Computed values

Compound & Space group & Case & Theory & Remark & Result & experiment \\
\hline
Tm₂S₃ (dithulium trisulfide) & P2₁/m, #11 & - & r²SCAN & - & shear modulus of elasticity 36 GPa; modulus of elasticity 95 GPa & - \\
NiSn3 & P63/m & - & r2SCAN+rVV10 & - & volume 21.4 Å³ per atom & - \\
Cu₂MnIn & Fm-3m, #225 & - & r²SCAN & - & maximum on-site magnetic moment 3.98 μ_B; magnetisation μ_0M 0.80 T; abs((N_↑ − N_↓)/(N_↑ + N_↓)) at E_F 23 %; magnetic energy difference ΔE = E_other − E_FM (lowest-energy other order) 53 meV per magnetic atom & saturation magnetisation 0.77 T (0 K) \\
Ti₃ZnC₂ MAX phase (0001) surface & - & - & RPBE & - & energy of oxygen adsorption with the revised Perdew–Burke–Ernzerhof (RPBE) functional -3.06 eV & - \\
GeTe2 & I4/mcm & (211) surface & r2SCAN+rVV10 & perhaps lowered by a distortion & surface energy per unit area 0.12 J/m^2 & - \\
Y₂NiRh & Amm2, #38 & - & r²SCAN & - & volume 20.6 Å³ per atom & - \\
Bi₁₅AlZr₁₆O₅₆ & R-3m, #166 & - & HSE06 & - & calculated band-gap energy 3.95 eV & - \\
Hg₂CdSeS₂ (010) surface & Imm2, #44 & - & HSE06, as a correction to r2SCAN+rVV10 & about 0.3 eV less on a face of like energy & ionisation potential at the HSE06 level 6.22 eV; EA (HSE06, most stable surface) 5.50 eV & - \\
Cu2InGaTe4 & I-4 & - & HSE06 with spin-orbit coupling & - & HSE06 band-gap energy (SOC included) 0.96 eV; HSE06 valence-band split-off energy 0.746 eV; HSE06 spin-splitting energy ΔE at the VBM 0.000 meV; linear spin-splitting coefficient at the valence band maximum (HSE06) 0.09 eV Å; Rashba character of the spin texture around the valence band maximum in HSE06 0.00 %; conduction-band-edge spin splitting calculated with HSE06 0.000 meV & Cu2InGaTe4 (alloy, I-42d): band gap 1.27 eV (film, optical absorption) \\
LaIr₄In₆ & I-42m, #121 & - & r²SCAN & - & D_calc 10.99 g/cc; energy relative to competing phases 34 meV per atom; crystal binding energy relative to isolated atoms 4.64 eV atom⁻¹; density of states at the Fermi energy 0.58 per eV per atom & - \\
Mo3Te4 & R-3 & - & r2SCAN, with faces that a learned potential relaxed and DFT didn't & - & E_f (5 nm NP, from slabs relaxed by MLIP, not DFT) -0.188 eV atom⁻¹ & - \\
Ca₈Ti₁₅SnO₄₀ & Cm, #8 & - & r2SCANh & - & calculated fundamental gap including spin–orbit effects 4.31 eV; D_calc 3.64 g/cc; energy relative to competing phases 41 meV per atom & - \\